Computed values

HSE06 gives Cd2HgSeTe2(010) surface [Cmc2_1, #36] (7.8 Å thick film) an average distance from each atom to its closest neighbor of 2.668 Å, a film thickness t from the outermost nuclear positions of 5.861 Å and a minimum interatomic distance of 2.538 Å.
vdW-DF2 gives a neutral In-on-Ca antisite (14-fold site) in Ca5Cu2In [Fmmm] (32-atom cell, from the pure elements) (remark: doubtful: it includes the strain energy of another functional's geometry) a formation energy of -0.23 eV.
B3LYP predicts that Ge substituting for S in orthorhombic AgCNS [Pnnm] (1 in 8) (remark: doubtful) has a computed electronic gap between occupied and empty levels of 1.215 eV.
HSE06 predicts that LaBiPbSnO6 [R3, #146] has a computed band gap Eg of 3.15 eV.
PBEsol+DMFT gives Fe3Si (triiron silicide) [P6_3/mmc, #194] a maximum dynamically screened moment of a d shell in the paramagnetic state of 0.971 μB and a maximum equal-time d-shell moment of 1.952 μB.
mBEEF gives the (111) surface of Na [Im-3m] (4.8 Å film) (remark: doubtful: the k-mesh, or the interpolation on it, may be too coarse) a work function Φ of 2.78 eV. When Na (Im-3m) is measured, the work function is 2.75 eV.
optB86b-vdW predicts that the point defect S_Se[0] (site 5 of 5) in CdZn5SSe5 [Cm, #8] (supercell size: 36 atoms, reference: pure elements) (remark: doubtful: it includes the strain energy of another functional's geometry) has a formation energy of -0.35 eV.
r²SCAN+rVV10 gives the point defect Pb_Ag in AgNi2AsO6 [R3, #146] (substituted fraction x = 1/4) a computed electronic gap between occupied and empty levels of 0.000 eV.
rVV10 gives the point defect Ca_Cu in CuSiO3 (copper(II) metasilicate) [Pmma, #51] (substituted fraction x = 1/8) (remark: not the ground state) a substitutional energy of -5.07 eV.
r²SCAN+rVV10 gives PbSn2Se2Te(11-20) surface [P3m1, #156] (8.6 Å thick film) an ionization potential of 4.75 eV.
PET-MAD-S 1.6 (machine-learned potential) gives Fr5Br2I3 [C2/m] a bulk elastic modulus of 9 GPa.
r2SCAN gives a (001) film of Pd2AuCu2 (about 9 Å thick ({110} on the underlying tetragonal axes), with Zn for the outermost Pd) a computed band gap Eg of 0.00 eV.
r2SCAN predicts that Hf4Mn [I4/m, #87] has a lattice parameter a of 7.805 Å, a lattice parameter c of 3.231 Å, a crystal density of 12.97 g cm⁻³, an average distance from each atom to its closest neighbor of 2.716 Å and a minimum interatomic distance of 2.716 Å.
r²SCAN+D3(BJ)-ATM predicts that Zr substituting for Ti (site 1 of 2) in HfTi2VN4 [P4mm] (1 in 8) has a substitutional energy of 0.37 eV.
PBEsol predicts that BiIn3Se6 [P2_1/m, #11] has a CBM effective mass of 0.25 m_0.
LDA predicts that Ba2Ag2CoO2Se2(100) surface [I4/mmm, #139] (8.1 Å thick film) has a work function Φ of 3.83 eV.
HSE06 gives ScNb2B6(10-10) surface [P6/mmm, #191] (9.3 Å thick film) a work function Φ of 4.98 eV.
v2-sregTM gives TiVC(11-20) surface [R3m, #160] (6.0 Å thick film) a density of states N(E) averaged over approximately EF ± 0.2 eV of 0.784 states/eV per atom.
LDA gives Mg4HgPbSe4Te2 [Cm, #8] an atomic volume of 30.0 Å3/atom.
HSE06+D3 predicts that H2HgNBr [Pmma] has an atomic volume of 16.6 Å3/atom.
PBEsol gives Sb substituting for Te (site 5 of 5) in Sn4Ge2STe5 [P3m1] (1 in 20) a substitutional energy of 0.52 eV.
HSE06 predicts that Ag3AuIn4O8 [R-3m, #166] (remark: doubtful) has a harmonic mean of the directional hole effective masses of 1.046 m_0.
rev-vdW-DF2 gives the point defect La_Ca in CaPtSiGe2 [I4mm, #107] (10% La doping) a density of states N(E) averaged over approximately EF ± 0.4 eV of 0.341 states/eV per atom.
BLYP gives double perovskite Sr2InReO6 (remark: doubtful: it includes the strain energy of another functional's geometry) an E_f of -2.24 eV atom⁻¹.